Calculated properties

| crystal | symmetry | system | observed | theory | remark | result |
|---|---|---|---|---|---|---|
| CuAl2Se3Cl | Cm, #8 | - | - | r²SCAN | - | lowest optical phonon at the zone centre (negative if imaginary) 57.40 cm⁻¹; mean electronic relative permittivity 5.139; long-wavelength refractive index (mean over directions) 2.267 |
| Ti2Ru3Al | P4/mmm, #123 | +3.6% isotropic strain within the (001) plane | - | SevenNet-l3i5 (machine-learned potential) | without LO-TO splitting | highest zone-center phonon 379 cm⁻¹ |
| ZnY2O4 | Fd-3m, #227 | - | - | LDA | - | calculated smallest direct gap 2.439 eV |
| Ag4Au4SeS3 | Cm, #8 | - | - | r²SCAN | - | highest zone-centre vibration of the computed cell 318.4 cm⁻¹ |
| AgBO2 | I-42d, #122 | - | - | SCAN+rVV10 | - | calculated band gap 1.61 eV |
| In4Ga2P3Sb3 | Pmm2 | - | - | MGGAC | - | calculated smallest direct gap 0.742 eV |
| K2ZnSiTe4 | I-42m, #121 | - | - | r²SCAN | - | hole mass (harmonic mean over directions) 0.630 m_e; highest zone-centre vibration of the computed cell 352.6 cm⁻¹ |
| Ag2Sc2S3Se | C2, #5 | - | - | TPSSh | - | calculated band gap 2.44 eV |
| SnPbYI7 | Cm, #8 | - | - | PBEsol | without LO-TO splitting | highest zone-center phonon 184 cm⁻¹ |
| WGa2 | Cmcm, #63 | - | - | HSE06 | - | bulk modulus 180 GPa |
| CaZrRhAl | F-43m, #216 | - | - | PET-OMat-S (machine-learned potential) | - | formation energy -0.36 eV per atom |
| BaLa2Cu | P4mm, #99 | using the BaLa2Ag cell parameters | - | WC | - | calculated band gap 0.00 eV |
| alpha-AgGaO2 | R-3m, #166 | at a pressure of 2.5 GPa | AgGaO2 (Pna21) at ambient pressure: volume = 13.59 Å³/atom (293 K, diffraction) | PET-OMat-S (machine-learned potential) | - | volume 12.3 Å³ per atom |
| K2TlTaSe4 | I-42m, #121 | -3.6% isotropic strain within the (001) plane | - | ωB97X | - | calculated smallest direct gap 7.302 eV |
| CdZnS2 | P3m1 | - | - | PBEsol | - | lowest optical phonon at the zone centre (negative if imaginary) 56.55 cm⁻¹; mean lattice thermal conductivity at 300 K 10.57 W/(m K); lattice thermal conductivity across the c axis at 300 K 10.81 W/(m K); lattice thermal conductivity along the c axis at 300 K 10.08 W/(m K); mean lattice thermal conductivity at 300 K with a single isotope of each element 11.15 W/(m K) |
| BaZnSi | P63/mmc, #194 | - | volume = 26.90 Å³/atom (diffraction) | HISS | - | volume 27.0 Å³ per atom |
| CoNiGe2Si2 | R-3m, #166 | - | - | r²SCAN | - | lattice constant a 3.864 Å; lattice constant c 19.13 Å; density 6.426 g/cm³; mean distance to the nearest neighbour 2.341 Å |
| LiRuAs2O6 | R3, #146 | - | - | PBEsol | not the ground state | density 4.599 g/cm³; mean distance to the nearest neighbour 1.864 Å; lattice constant a 5.473 Å |
| VPd | P4/mmm, #123 | - | - | HSE06 | - | elastic constant C13 145.7 GPa; elastic constant C33 361.8 GPa; elastic constant C44 118.7 GPa; Poisson's ratio (Hill average) 0.302; longitudinal speed of sound in a polycrystal 6.098 km/s; transverse speed of sound in a polycrystal 3.249 km/s |
| In3Al2As4Sb | R3m, #160 | - | - | PBEsol | without LO-TO splitting | highest zone-center phonon 348 cm⁻¹ |
| BeZn2STe2 | P63mc, #186 | - | - | PBE0 | - | calculated smallest direct gap 2.137 eV |
| CoMn | Pm-3m | - | - | r²SCAN | - | volume 11.5 Å³ per atom |
| Mg2Ge2PAs3 | C2, #5 | - | - | PBEsol | doubtful | static dielectric constant 13.8 |
| HfTaAu | P4/nmm, #129 | - | - | LAK | - | density of states within about 0.2 eV of the Fermi level 0.715 states/eV per atom |
| VCo3Al2 | P4/mmm, #123 | - | - | MS2 | - | density of states within about 0.2 eV of the Fermi level 0.498 states/eV per atom; spin polarisation near the Fermi level 69.42 %; largest spin moment on one atom 1.027 μB |
| Cs2MgI3Cl | Immm | - | - | r2SCAN+D4 | without LO-TO splitting | highest zone-center phonon 207 cm⁻¹ |
| CrAs2 | P63/mmc, #194 | - | - | SOGGA11 | - | lowest optical phonon at the zone centre (negative if imaginary) 60.74 cm⁻¹ |
| Zn2GeO4 | Cmc21, #36 | - | - | r²SCAN | - | formation energy -1.62 eV per atom |
| LiZrIn6 | P4/mmm | - | - | HSE06 | doubtful: it includes the strain energy of another functional's geometry | formation energy -0.23 eV per atom |
| MgZn2O3 | I-4m2 | -0.75% biaxial strain in the (110) plane | MgZn2O3 (alloy, P63mc): band gap = 3.99 eV (film, optical transmission) | HSE06 | - | calculated band gap 3.17 eV |
| MgBi2HfO6 | R3, #146 | [11-20], [0001] shear strain component = +4.5% | - | PBEsol | - | energy relative to the unstrained cell 3.839 meV/atom; shear stress 2.029 GPa |
| Ba2EuCaMg2 | I4/mmm, #139 | - | - | HISS | not the ground state | calculated band gap 0.00 eV |